According to PBEsol, HfSeH2 (#160) (biaxially strained by -2.25% in the (0001) plane) (remark: without LO-TO splitting) has a highest phonon wavenumber at q = 0 (without LO–TO splitting) of 1489 cm-1. At the MACE-MPA-0 (machine-learned potential) level, HfTiMnRh (P4mm) (remark: without LO-TO splitting) shows a highest phonon wavenumber at q = 0 (without LO–TO splitting) of 274 cm-1. According to rVV10, Sn2SSe2Te (#156) (remark: without LO-TO splitting) has a highest phonon wavenumber at q = 0 (without LO–TO splitting) of 268 cm-1. According to PBEsol, MgAuP (#129) (remark: without LO-TO splitting) has a highest phonon wavenumber at q = 0 (without LO–TO splitting) of 338 cm-1. According to HSE06, MoPt2 (#71) (uniaxially strained by -1% along [010]) (remark: without LO-TO splitting) has a highest phonon wavenumber at q = 0 (without LO–TO splitting) of 187 cm-1. At the PBEsol level, In4NP2Bi (#25) (remark: doubtful: differences from other cells or methods may come from unequal k-meshes, smearings or other settings; without LO-TO splitting) shows a highest phonon wavenumber at q = 0 (without LO–TO splitting) of 410 cm-1. According to r2SCAN, Mo6B3C (Amm2) (-1.5% biaxial strain in the (001) plane, other dimensions held) (remark: without LO-TO splitting) has a highest phonon wavenumber at q = 0 (without LO–TO splitting) of 616 cm-1. According to PBEsol, Sc2In3GaN6 (#12) (remark: without LO-TO splitting) has a highest phonon wavenumber at q = 0 (without LO–TO splitting) of 601 cm-1. According to MACE-MPA-0 (machine-learned potential), Ni5Al (#65) (uniaxially strained by -1.5% along [001]) (remark: without LO-TO splitting) has a highest phonon wavenumber at q = 0 (without LO–TO splitting) of 306 cm-1. According to LDA, ZrNbRe2 (#123) (remark: without LO-TO splitting) has a highest phonon wavenumber at q = 0 (without LO–TO splitting) of 288 cm-1. At the r2SCAN level, GaSiP (#160) (remark: without LO-TO splitting) shows a highest phonon wavenumber at q = 0 (without LO–TO splitting) of 509 cm-1. In experiments on unstrained TiO2 (anatase, I41/amd), the highest zone-centre phonon is 639 cm⁻¹ (powder, Raman). According to PBEsol, anatase (titanium dioxide) (+1.5% shear deformation between [100] and [001]) (remark: without LO-TO splitting) has a highest phonon wavenumber at q = 0 (without LO–TO splitting) of 619 cm-1.